[r2SCAN] La2CdSi (Pmmm): volumetric mass density = 6.274 g cm⁻³, mean NN distance = 3.255 angstrom, lattice constant a = 3.638 angstrom, unit-cell edge length b = 4.073 angstrom, c-axis lattice parameter = 7.472 angstrom, Cd-site bond length averaged over the 14 nearest neighbours = 3.595 angstrom
[r2SCAN] Rb3LuBr6 (R-3): volumetric mass density = 3.756 g cm⁻³, mean NN distance = 2.953 angstrom, lattice constant a = 8.497 angstrom, c-axis lattice parameter = 19.32 angstrom, Lu-site bond length averaged over the 6 nearest neighbours = 2.749 angstrom
[r2SCAN] cadmium metasilicate (R-3): volumetric mass density = 6.054 g cm⁻³, mean NN distance = 1.864 angstrom, lattice constant a = 4.875 angstrom, c-axis lattice parameter = 15.07 angstrom, Si-site bond length averaged over the 6 nearest neighbours = 1.804 angstrom [measured: CdSiO3 (phase not stated): density 4.928 g/cm³]
[r2SCAN] LiHfIrSi (F-43m): volumetric mass density = 11.64 g cm⁻³, mean NN distance = 2.659 angstrom, lattice constant a = 6.141 angstrom, Si-site bond length averaged over the 8 nearest neighbours = 2.659 angstrom
[r2SCAN] CaZnSi (I4_1md): volumetric mass density = 3.507 g cm⁻³, mean NN distance = 2.662 angstrom, lattice constant a = 4.183 angstrom, c-axis lattice parameter = 14.46 angstrom, Ca-site bond length averaged over the 12 nearest neighbours = 3.193 angstrom
[r2SCAN] ordered LaSc2In0.5Ga2.5 (I4/mmm): volumetric mass density = 5.851 g cm⁻³, mean NN distance = 2.976 angstrom, lattice constant a = 4.963 angstrom, c-axis lattice parameter = 21.22 angstrom, average distance between In and its 13 nearest neighbours = 3.148 angstrom, average distance between Ga and its 13 nearest neighbours = 3.206 angstrom
[r2SCAN] Li2La4Pd3Pt3 (I4/mmm): volumetric mass density = 9.645 g cm⁻³, mean NN distance = 2.918 angstrom, lattice constant a = 5.014 angstrom, c-axis lattice parameter = 20.19 angstrom, Li-site bond length averaged over the 14 nearest neighbours = 3.093 angstrom
[r2SCAN] gallium(II) selenide (Pnnm): volumetric mass density = 4.694 g cm⁻³, mean NN distance = 2.452 angstrom, lattice constant a = 5.893 angstrom, unit-cell edge length b = 9.300 angstrom, c-axis lattice parameter = 3.839 angstrom, Ga-site bond length averaged over the 4 nearest neighbours = 2.456 angstrom [measured: GaSe (phase not stated): density 5.03 g/cm³ (298 K)]
[r2SCAN] Mg2TaO3 (C2/m): volumetric mass density = 7.728 g cm⁻³, mean NN distance = 2.069 angstrom, lattice constant a = 5.213 angstrom, unit-cell edge length b = 9.550 angstrom, c-axis lattice parameter = 2.869 angstrom, conventional unit cell angle β = 123.4 deg
[HSE06] GaSbTa2O8 (P2): volumetric mass density = 7.886 g cm⁻³, mean NN distance = 1.937 angstrom, lattice constant a = 4.836 angstrom, unit-cell edge length b = 5.621 angstrom, c-axis lattice parameter = 5.296 angstrom, conventional unit cell angle β = 94.76 deg
[r2SCAN] CaLaPt (Cmcm): volumetric mass density = 6.587 g cm⁻³, mean NN distance = 3.002 angstrom, lattice constant a = 4.001 angstrom, unit-cell edge length b = 21.50 angstrom, c-axis lattice parameter = 4.384 angstrom, Pt-site bond length averaged over the 9 nearest neighbours = 3.082 angstrom
[PBEsol] ErMo5 (P4/mmm): volumetric mass density = 10.79 g cm⁻³, mean NN distance = 2.730 angstrom, lattice constant a = 3.148 angstrom, c-axis lattice parameter = 10.05 angstrom, Er-site bond length averaged over the 12 nearest neighbours = 3.031 angstrom
[r2SCAN+rVV10] ordered TiS0.5SeTe0.5 (P3m1): volumetric mass density = 5.039 g cm⁻³, mean NN distance = 2.540 angstrom, lattice constant a = 3.558 angstrom, c-axis lattice parameter = 12.43 angstrom, Ti-site bond length averaged over the 6 nearest neighbours = 2.574 angstrom
[r2SCAN] BaMg2P2 (P-3m1): volumetric mass density = 3.287 g cm⁻³, mean NN distance = 2.753 angstrom, lattice constant a = 4.362 angstrom, c-axis lattice parameter = 7.601 angstrom, shortest Mg nearest-neighbor distance = 2.619 angstrom [measured: a = 4.367 Å (powder, Guinier X-ray diffraction)]
[r2SCAN] W3Ti (Pmm2): volumetric mass density = 15.42 g cm⁻³, mean NN distance = 2.590 angstrom, lattice constant a = 5.066 angstrom, unit-cell edge length b = 5.069 angstrom, c-axis lattice parameter = 5.026 angstrom, mean first-shell distance ⟨R⟩ for the Ti site = 2.887 angstrom
[PBEsol] Tl2SCl6 (Fm-3m): volumetric mass density = 4.879 g cm⁻³, mean NN distance = 2.552 angstrom, lattice constant a = 9.618 angstrom, Tl-site bond length averaged over the 12 nearest neighbours = 3.402 angstrom
[r2SCAN] Mg4NbVAs6 (Cm): volumetric mass density = 4.088 g cm⁻³, mean NN distance = 2.504 angstrom, lattice constant a = 7.684 angstrom, unit-cell edge length b = 13.53 angstrom, c-axis lattice parameter = 5.397 angstrom, conventional unit cell angle β = 90.14 deg
[r2SCAN] MgZn2Te3 (C2221): volumetric mass density = 4.918 g cm⁻³, mean NN distance = 2.676 angstrom, lattice constant a = 6.250 angstrom, unit-cell edge length b = 18.66 angstrom, c-axis lattice parameter = 6.229 angstrom, Mg-site bond length averaged over the 4 nearest neighbours = 2.780 angstrom
[r2SCAN] Ta6Cu3Ag (Amm2): volumetric mass density = 14.31 g cm⁻³, mean NN distance = 2.720 angstrom, lattice constant a = 4.651 angstrom, unit-cell edge length b = 4.651 angstrom, c-axis lattice parameter = 14.85 angstrom, Cu-site bond length averaged over the 14 nearest neighbours = 2.902 angstrom
[r2SCAN] La3O2S (P-3m1): volumetric mass density = 6.770 g cm⁻³, mean NN distance = 2.654 angstrom, lattice constant a = 3.792 angstrom, c-axis lattice parameter = 9.470 angstrom, O-site bond length averaged over the 6 nearest neighbours = 2.611 angstrom
[r2SCAN] CaAuZn2Pb (I4mm): volumetric mass density = 8.606 g cm⁻³, mean NN distance = 2.764 angstrom, lattice constant a = 4.162 angstrom, c-axis lattice parameter = 12.81 angstrom, Pb-site bond length averaged over the 5 nearest neighbours = 2.855 angstrom
[r2SCAN] ordered Cs0.5Rb0.5MgCl3 (Fm-3m): volumetric mass density = 3.104 g cm⁻³, mean NN distance = 2.731 angstrom, lattice constant a = 10.09 angstrom, average distance between Rb and its 12 nearest neighbours = 3.566 angstrom, average distance between Cs and its 12 nearest neighbours = 3.566 angstrom
[PBEsol] In2SnI4 (C2/m), at 1.5 GPa: volumetric mass density = 5.894 g cm⁻³, mean NN distance = 3.130 angstrom, shortest I–neighbor distance in the first coordination shell = 3.089 angstrom, largest I–ligand distance in the first coordination shell = 3.718 angstrom, ΔV/V0 = -19.51 %
[r2SCAN] Ti3Co2Ga (P4/mmm): volumetric mass density = 6.651 g cm⁻³, mean NN distance = 2.587 angstrom, lattice constant a = 2.818 angstrom, c-axis lattice parameter = 10.42 angstrom, Co-site bond length averaged over the 8 nearest neighbours = 2.554 angstrom